First-principles data

Crystal; Space group; measured; Functional; Average volume per atom [Å^3/atom]
Cu2HgSiSe4; #5; -; PBE; 23.5
Zn5S4Te; #119; -; PBEsol; 20.8
Cu2WS2Se2; #3; -; PBE+D3(BJ); 22.2
NaCl-type CdS; -; CdS (F-43m): volume = 24.81 Å³/atom (diffraction); PBEsol; 19.7